First-principles data

## Li5 O5 Ta1 (C2/m), neutral Ta-on-Li antisite defect (site 2 of 3), 33-atom cell, from the pure elements
PBEsol results
formation energy E_f: 4.1 eV

## 1T-hafnium(IV) sulfide, ultrathin sheet, 4 layers
LDA results
IP: 6.5 eV

## aluminum trihydride (Pnnm)
PET-OMAD-S (machine-learned potential) results
V/N: 10 Å³ per atom
experiment: volume = 9.52 Å³/atom (293 K, diffraction)

## Ge9Sn (R3m)
GFN1-xTB (tight binding) results
density of states N(E) averaged over approximately EF ± 0.4 eV: 0.076 states/eV per atom

## zinc-blende BP (F-43m), (110) surface, 6.4 Å film
HSE06 results
calculated band gap: 1.4 eV
experiment: bulk BP (F-43m): band gap = 2.1 eV (indirect)

## As1 Cl5 Mg4 (P-62m)
r2SCAN results
VRH shear modulus G: 11.30 GPa
E_VRH: 30.76 GPa
C11: 49.22 GPa
C12: 40.84 GPa
C13: 15.60 GPa
C33: 90.78 GPa

## Mo1 S1 Te1 (P-3m1), neutral S vacancy, under -0.8% of biaxial strain in the (0001) plane (on the ordered crystal's own axes), 24-atom cell
PBE+D3(BJ) results
remark: doubtful
total magnetic moment per cell: 0.124 μB
largest local spin magnetic moment μ_spin: 0.036 μB

## KNaTaNbO6 (R3m)
MACE-MPA-0+D3(BJ) (machine-learned potential) results
max. Γ phonon freq. (computed cell): 919.0 cm-1

## Hf1 O8 Ti2 Zr1 (Imm2), (010)-oriented surface, 10.1 Å film
MACE-MPA-0 (machine-learned potential) results
γ_surf: 0.7 J m⁻²

## Hf3 Sn4 Te16 Zr1, ultrathin sheet
LDA results
mean nearest-neighbour distance: 2.853 Å
thickness between the outermost atoms: 3.550 Å
lattice parameter along the a axis: 14.13 Å
unit-cell edge length b: 15.47 Å
mean bond length at the Zr site for 6-fold coordination: 2.860 Å
mean bond length at the Hf site for 6-fold coordination: 2.838 Å

## Cu2 In1 La1 O4 (P-1), Hg-on-In substitution, 1 in 4
r2SCAN results
lattice parameter along the a axis: 3.712 Å
unit-cell edge length b: 6.150 Å
c-axis length: 6.033 Å
average distance from the impurity site to the 6 nearest atoms: 2.575 Å
atomic volume change ΔΩ/Ω0: 1.267 %

## hexagonal cadmium(II) telluride, (10-10)-oriented surface, 4.0 Å film
PET-OMAD-S (machine-learned potential) results
γ_surf: 0.2 J m⁻²

## InAlSbAs (P3m1)
r2SCAN+D3(BJ)-ATM results
formation energy from the elements: -0.3 eV per atom

## wurtzite AlAs (P63mc), (11-20) surface, 4.0 Å film
HSE06@PBE results
IP: 6.2 eV
experiment: AlAs (F-43m): ionisation energy = 6 eV

## S2 Se4 Sn3, ultrathin sheet
PBE results
electron affinity (EA): 5.2 eV

## L10 AuAg
PBE results
V/N: 18 Å³ per atom

## Li1 Pt2 (Fd-3m)
LDA results
remark: doubtful
density of states N(E) averaged over approximately EF ± 0.4 eV: 0.405 states/eV per atom

## lithium gallium disulfide, film, in (11-20) orientation,, about 8 Å thick (on the ordered crystal's own axes), with Se for the outermost S
PBE0@PBE results
calculated band gap: 3.8 eV

## tungsten monophosphide (I4_1md)
PBEsol results
formation energy from the elements: -0.4 eV per atom

## A15 Nb3Ga, In-on-Ga substitution, 1 in 8
r2SCAN results
remark: doubtful: it includes the strain energy of another functional's geometry
energy of substitution: 0.7 eV

## rhombohedral elemental bismuth, (0001)-oriented surface, 11.6 Å film
PBE+D3(BJ) results
remark: doubtful: it includes the strain energy of another functional's geometry
γ_surf: 0.4 J m⁻²
experiment: Bi (phase not stated): mean surface energy = 0.55 J/m² (523 K)

## C3 Hf2 Ti1 (Immm)
SevenNet-l3i5 (machine-learned potential) results
remark: without LO-TO splitting
highest optical phonon frequency at Γ: 658 cm-1

## TiP-type hafnium monophosphide, neutral P-on-Hf antisite defect, 32-atom cell, Hf-rich
r2SCAN+D3(BJ)-ATM+SOC results
remark: doubtful: it includes the strain energy of another functional's geometry
formation energy E_f: 7.1 eV

## potassium bromoplatinite (P4/mmm), neutral Pt vacancy, under +2.4% of biaxial strain in the (001) plane (on the ordered crystal's own axes), 28-atom cell
r2SCAN results
remark: doubtful: the moment doesn't fit the electron count, so bands are partly filled on this k-mesh
calculated widest band gap in the vicinity of the Fermi level: 1.809 eV
calculated electronic gap between occupied and empty levels: 0.000 eV

## alpha-gallium sesquioxide, (0001)-oriented surface, 9.0 Å film
r2SCAN results
IP: 7.0 eV

## diamond-cubic Ge (Fd-3m)
WC results
remark: doubtful
density of states N(E) averaged over approximately EF ± 0.4 eV: 0.034 states/eV per atom

## Al1 C2 Nb3 (P6_3/mmc), neutral Nb-on-Al antisite defect, 48-atom cell
PW91 results
density of states N(E) averaged over approximately EF ± 0.4 eV: 0.356 states/eV per atom

## Ga1 In1 Li3 (R3m), (11-20)-oriented surface, 11.5 Å film
PET-OMat-S (machine-learned potential) results
γ_surf: 0.6 J m⁻²

## Ga1 In3 Se3 Te1 (P3m1)
LDA results
remark: doubtful: it includes the strain energy of another functional's geometry
formation energy from the elements: -0.4 eV per atom

## Hf3 N4 Zr1 (C2/m)
LDA results
density of states N(E) averaged over approximately EF ± 0.2 eV: 0.302 states/eV per atom

## O8 Ta3 W1 (C2/m)
PBEsol results
formation energy from the elements: -2.5 eV per atom

## AgBiMo2O8 (I-4)
PBEsol results
lattice parameter along the a axis: 5.262 Å
c-axis length: 11.39 Å